DFT results

Compound  Symmetry  Case  lab value  Theory  Remark  Result
KCr8O13  R-3  -  -  DFT (r2SCAN)  -  largest on-site spin moment 2.820 μB
BiFeO$_3$ (BFO)  R3c, No. 161  biaxial ε$_∥$ = -0.5%, (0001) plane  BiFeO3 (R3c): ordered moment = 3.9 μB (for Fe, give or take 0.2, including the spin that spreads onto neighbouring oxygen, at 5 K, by inelastic neutron scattering, on a single crystal)  HSEsol  not the ground state  largest on-site spin moment 3.994 μB
RbNiF3  Pm-3m  -  -  DFT (PBEsol)  -  largest on-site spin moment 1.499 μB
Ba$_2$WVO$_6$  Fm$\bar{3}$m, No. 225  -  -  PBE+U  -  largest on-site spin moment 2.540 μB
Rb2NaCrF6  Fm-3m  -  -  DFT (r2SCAN)  -  largest on-site spin moment 2.860 μB
NbMoO5  Amm2  at 4 GPa  -  HSEsol  -  largest on-site spin moment 0.371 μB
Ba$_2$FeHg$_2$F$_{10}$  C2/m, No. 12  -  -  PBE+U  -  largest on-site spin moment 3.780 μB
ilmenite-type cobalt(II) titanate  -  biaxial ε$_∥$ = +1.5%, (10$\bar{1}$0) plane  unstrained CoTiO3 (ilmenite, R-3): ordered moment = 3.08 μB (for Co, 1.5 K, neutron powder diffraction)  DFT (PBE)  -  largest on-site spin moment 2.453 μB; strain-induced change in total energy 3.696 meV atom⁻¹; half-trace of the in-plane stress tensor (compression negative) 3.810 GPa
Zr$_2$SnMoTe$_8$  P2/m, No. 10  -  -  hybrid DFT (HSE06)  not the ground state  largest on-site spin moment 1.386 μB
HFeO$_2$  P$\bar{1}$, No. 2  -  HFeO2 (α (goethite), Pnma): ordered moment = 4 μB (for Fe)  DFT (PBE)  -  largest on-site spin moment 3.460 μB
ZnFeNiO$_4$  Imma, No. 74  -  -  HSEsol  -  largest on-site spin moment 1.851 μB
Rb$_3$FeV$_2$O$_8$  P$\bar{3}$m1, No. 164  -  -  PBE+U  -  largest on-site spin moment 4.330 μB
CuZn3O4  P3m1  on the lattice of CdZn3O4  -  PBE+U+D3(BJ)  doubtful: the run may have ended in a false, metastable or unconverged electronic or spin state  largest on-site spin moment 0.003 μB
CdMnS$_2$  Cm, No. 8  uniaxial strain ε = -1.2% along [100]  -  DFT (PBE)  -  largest on-site spin moment 4.179 μB; strain-induced change in total energy 0.549 meV atom⁻¹; longitudinal stress in uniaxial tension (+) or compression (−) -0.572 GPa